Computed values

When Li2BaIn2Sn2 [R-3m] is calculated with r2SCAN, the unscreened plasma energy of free electrons is 1.61 eV, the least unscreened plasma energy over polarisations is 1.22 eV, the lowest plasmon is 11.18 eV, the sunlight absorbed by an opaque piece is 48 %, the daylight through a 10 nm film is 19 % and the width of hyperbolic range is 0.00 eV.
When Ti2Ni3Rh3 [Pmmm] is calculated with r2SCAN, the unscreened plasma energy of free electrons is 4.04 eV, the least unscreened plasma energy over polarisations is 3.42 eV, the lowest plasmon is 10.40 eV, the sunlight absorbed by an opaque piece is 37 %, the daylight through a 10 nm film is 7 % and the width of hyperbolic range is 0.00 eV.
We ran r2SCAN on PdAgAuIn [F-43m] and found that its unscreened plasma energy of free electrons is 8.29 eV, its plasmonic quality −ε1/ε2 at 633 nm is 4.9, its sunlight absorbed by an opaque piece is 22 %, its daylight through a 10 nm film is 60 % and its mean interband ε2 from 800 to 2500 nm is 7.3.
We ran r²SCAN+U on Ho2Fe2O7 [Fd-3m] and found that its unscreened plasma energy of free electrons is 2.29 eV, its lowest plasmon is 13.19 eV, its sunlight absorbed by an opaque piece is 73 %, its daylight through a 10 nm film is 76 % and its mean interband ε2 from 800 to 2500 nm is 7.6.
We ran r2SCAN on Ba2CaPd4Sn3 [P-4m2] and found that its unscreened plasma energy of free electrons is 3.19 eV, its least unscreened plasma energy over polarisations is 2.23 eV, its lowest plasmon is 11.30 eV, its plasmonic quality −ε1/ε2 at 633 nm is 0.51, its sunlight absorbed by an opaque piece is 45 % and its daylight through a 10 nm film is 48 %.
When Zr2CuIn [P4/mmm] is calculated with r2SCAN, the unscreened plasma energy of free electrons is 3.67 eV, the least unscreened plasma energy over polarisations is 3.36 eV, the lowest plasmon is 14.26 eV, the plasmonic quality −ε1/ε2 at 633 nm is 0.12, the sunlight absorbed by an opaque piece is 42 % and the daylight through a 10 nm film is 31 %.
When LaSc2Zr [P4/mmm] is calculated with r2SCAN, the unscreened plasma energy of free electrons is 3.46 eV, the least unscreened plasma energy over polarisations is 1.82 eV, the lowest plasmon is 12.61 eV, the plasmonic quality −ε1/ε2 at 633 nm is 0.36, the sunlight absorbed by an opaque piece is 35 % and the daylight through a 10 nm film is 24 %.
We ran r²SCAN+rVV10 on platinum ditelluride (PtTe2) [P63mc] and found that its unscreened plasma energy of free electrons is 2.30 eV, its lowest plasmon is 18.71 eV, its sunlight absorbed by an opaque piece is 46 %, its daylight through a 10 nm film is 21 %, its width of hyperbolic range is 0.00 eV and its mean interband ε2 from 800 to 2500 nm is 24. Measurements on PtTe2 (P-3m1) find a plasma energy of 3.43 eV (in the basal plane, at 10 K, from infrared reflectivity, on a single crystal).
We ran r2SCAN on Zr4Bi2AsP [P-3m1] and found that its unscreened plasma energy of free electrons is 2.26 eV, its least unscreened plasma energy over polarisations is 1.96 eV, its lowest plasmon is 17.44 eV, its sunlight absorbed by an opaque piece is 48 %, its daylight through a 10 nm film is 26 % and its width of hyperbolic range is 0.00 eV.
When CaHgPb [P63/mmc] is calculated with r2SCAN, the unscreened plasma energy of free electrons is 4.01 eV, the least unscreened plasma energy over polarisations is 3.30 eV, the lowest plasmon is 10.50 eV, the plasmonic quality −ε1/ε2 at 633 nm is 0.33, the sunlight absorbed by an opaque piece is 35 % and the daylight through a 10 nm film is 21 %.
When NbIr5 [Cmmm] is calculated with r2SCAN, the unscreened plasma energy of free electrons is 5.66 eV, the least unscreened plasma energy over polarisations is 4.40 eV, the lowest plasmon is 13.78 eV, the plasmonic quality −ε1/ε2 at 633 nm is 0.10, the sunlight absorbed by an opaque piece is 31 % and the daylight through a 10 nm film is 10 %.
When YGaSi [P63/mmc] is calculated with r2SCAN, the unscreened plasma energy of free electrons is 2.87 eV, the least unscreened plasma energy over polarisations is 2.45 eV, the lowest plasmon is 15.09 eV, the plasmonic quality −ε1/ε2 at 633 nm is 0.22, the sunlight absorbed by an opaque piece is 41 % and the daylight through a 10 nm film is 23 %.
When La6P3TeSe2 [C2/m] is calculated with r²SCAN+rVV10, the unscreened plasma energy of free electrons is 3.55 eV, the least unscreened plasma energy over polarisations is 3.17 eV, the lowest plasmon is 1.50 eV, the width of clear window above plasmon is 0.53 eV, the sunlight absorbed by an opaque piece is 61 % and the daylight through a 10 nm film is 70 %.
When La4Ir2Au5 [P2/m] is calculated with r2SCAN, the unscreened plasma energy of free electrons is 2.74 eV, the least unscreened plasma energy over polarisations is 2.08 eV, the lowest plasmon is 12.26 eV, the plasmonic quality −ε1/ε2 at 633 nm is 0.01, the sunlight absorbed by an opaque piece is 46 % and the daylight through a 10 nm film is 29 %.
We ran r2SCAN on NiZn5 [P-62m] and found that its unscreened plasma energy of free electrons is 7.50 eV, its least unscreened plasma energy over polarisations is 7.34 eV, its sunlight absorbed by an opaque piece is 31 %, its daylight through a 10 nm film is 20 % and its mean interband ε2 from 800 to 2500 nm is 28.
When Sc3Mg [Immm] is calculated with r2SCAN, the unscreened plasma energy of free electrons is 2.56 eV, the least unscreened plasma energy over polarisations is 2.20 eV, the lowest plasmon is 5.96 eV, the plasmonic quality −ε1/ε2 at 633 nm is 0.40, the sunlight absorbed by an opaque piece is 42 % and the daylight through a 10 nm film is 30 %.